Computed values

orthorhombic MgIr3 (space group Imm2) (at 6 GPa) was studied in r2SCAN, where its lowest optical phonon frequency at Γ (imaginary shown as negative) equals 123.2 cm⁻¹.

monoclinic ScGe2SbS5 (space group Cm) was studied in PBEsol, where its hole effective mass (harmonic mean over directions) equals 0.184 m_e.

Within HSE06, orthorhombic ZrTiIr (space group Imma) (remark: doubtful: it includes the strain energy of another functional's geometry) is found to have a formation energy from the elements of -0.9 eV atom⁻¹.

rhombohedral GeHfO3 (space group R3m) was studied in HSE06, where its calculated lowest direct band-gap energy E_dir equals 4.777 eV.

ScCo3C (space group Pm-3m) was studied in r2SCAN, where its mass per unit volume equals 7.181 g/cm^3, its mean NN distance equals 2.047 Å, its lattice constant a equals 3.781 Å and its average distance from the Co site to its 2 nearest neighbors equals 1.891 Å.

Within WC, Cs2CaMgSb2 (space group P-4m2) (on the lattice of Cs2CaMgBi2) is found to have a calculated bandgap of 1.0 eV.

orthorhombic HfTiPd2W2 (space group Imm2) (+2.25% uniaxial strain along [010]) was studied in HSE06, where its mean density of states in a window of roughly ±0.2 eV centred on E_F equals 0.566 states/eV per atom, its strain energy E_s equals 7.208 meV atom⁻¹ and its stress along the uniaxial loading direction (positive for tension) equals 5.639 GPa.

cubic Ti3TaC (space group Pm-3m) was studied in MACE-MPA-0 (machine-learned potential), where its formation energy from the elements equals -0.2 eV atom⁻¹.

cubic In4Co4BiSb3 (space group P-43m) was studied in PBEsol, where its formation energy from the elements equals 0.0 eV atom⁻¹.

rhombohedral Li2TlAsBr6 (space group R-3) was studied in DD-r²SCANH, where its calculated bandgap equals 4.0 eV.

Within vdW-DF-C09, Sr2Zn4InGaGe2 (space group Amm2) is found to have a calculated bandgap of 0.0 eV.

orthorhombic CaLaCoCu (space group Amm2) was studied in HSE06 (remark: without LO-TO splitting), where its highest optical phonon frequency at Γ equals 183 cm⁻¹.

cubic Laves phase NbCo2 (+3% biaxial strain in the (001) plane) was studied in PBEsol (remark: without LO-TO splitting), where its highest optical phonon frequency at Γ equals 345 cm⁻¹.

Within PET-OMAD-S (machine-learned potential), cubic MgRhAgGa (space group F-43m) is found to have a formation energy from the elements of -0.4 eV atom⁻¹.

Cd2Zn3S3Se2 (space group Imm2) was studied in PBEsol, where its electron band mass equals 0.11 m_e.

tetragonal lithium indium sulfide (space group P-4m2) was studied in PBEsol+D3(BJ), where its electron band mass equals 0.22 m_e.

Within LDA, antiferroelectric potassium cyanide is found to have a calculated lowest direct band-gap energy E_dir of 5.265 eV.

Within r2SCAN, orthorhombic palladium diantimonide (space group Pnnm) (-1.2% uniaxial strain along [010]) is found to have a distance from Sb to its farthest first-shell neighbor of 2.866 Å and a strain averaged over the two transverse directions of 0.352 %.

Within LDA (VWN), rhombohedral Ag5Pb (space group R32) is found to have a mean density of states in a window of roughly ±0.2 eV centred on E_F of 0.271 states/eV per atom.

rhombohedral CsB2NbO6 (space group R-3m) was studied in PBEsol, where its low-frequency dielectric constant equals 12.

Within rVV10, Sn3S3Se2Te (space group P3m1) is found to have a mass per unit volume of 5.271 g/cm^3, a mean NN distance of 2.808 Å, a lattice constant a of 3.783 Å, a unit cell dimension c of 18.75 Å and an average distance from the Sn site to its 6 nearest neighbors of 2.888 Å.

Within PBEsol, cubic KNaTa2O6 (space group Fm-3m) (-1.5% biaxial strain in the (001) plane) is found to have a strain energy E_s of 9.944 meV atom⁻¹ and an avg. in-plane stress (+ = tension) of -8.449 GPa.

cubic Y4NO3 (space group Pm-3m) was studied in PBEsol, where its average volume per atom equals 14 Å³/atom.

hexagonal LaZnSi (space group P-6m2) (+1% biaxial strain in the (0001) plane) was studied in LDA, where its mean density of states in a window of roughly ±0.2 eV centred on E_F equals 0.839 states/eV per atom, its average v_F equals 2.904 10⁵ m/s, its strain energy E_s equals 2.539 meV atom⁻¹ and its avg. in-plane stress (+ = tension) equals 1.934 GPa.

rhombohedral Zr2FeAl3 (space group R-3m) was studied in LDA+SOC, where its magnetization M equals 0.2 μB/atom.

Within HSE06, monoclinic TaNbC (space group Cm) is found to have an average volume per atom of 14 Å³/atom.

tetragonal Ba3Sc2Cu2O5S2 (space group I4/mmm) (-2.25% uniaxial strain along [001]) was studied in r2SCAN, where its lattice constant a equals 4.160 Å, its unit cell dimension c equals 26.64 Å, its mass per unit volume equals 5.570 g/cm^3, its mean NN distance equals 2.307 Å, its min. Sc–1NN distance equals 1.971 Å and its distance from Sc to its farthest first-shell neighbor equals 2.096 Å. In experiments on unstrained Ba3Sc2Cu2O5S2 (I4/mmm), a = 4.146 Å (powder XRD).

tetragonal Ca2RhGaN (space group P4/mmm) was studied in PBEsol+DMFT, where its largest local d moment surviving at long times in the paramagnet equals 0.050 Bohr magnetons, its maximum short-time (τ = 0) d-shell moment equals 1.213 Bohr magnetons and its effective mass enhancement equals 1.044.

Within PET-OMAD-S (machine-learned potential), Pb2SbI (space group R-3m) is found to have a VRH shear modulus G of 13.23 GPa, a modulus of elasticity (Hill average) of 35.06 GPa, an elastic stiffness coefficient c11 of 50.49 GPa, an elastic stiffness coefficient c12 of 18.99 GPa, an elastic stiffness coefficient c13 of 29.45 GPa and an elastic stiffness coefficient c33 of 45.01 GPa.

orthorhombic sodium tin bromide (space group Cmc21) (+1.5% biaxial strain in the (010) plane, other dimensions held) was studied in LC-ωPBE, where its calculated lowest direct band-gap energy E_dir equals 7.611 eV.

tetragonal La2Zn2AsSbO2 (space group P4mm) was studied in GAM (remark: without LO-TO splitting), where its highest optical phonon frequency at Γ equals 374 cm⁻¹.

orthorhombic TaVMn (space group Imma) was studied in PET-OMat-S (machine-learned potential), where its VRH shear modulus G equals 73.79 GPa, its modulus of elasticity (Hill average) equals 198.2 GPa, its Poisson's ratio (Hill) equals 0.343, its longitudinal acoustic velocity (polycrystalline average) equals 5.249 km s⁻¹, its polycrystalline transverse sound velocity equals 2.565 km s⁻¹ and its Debye temperature from elastic constants equals 354.6 K.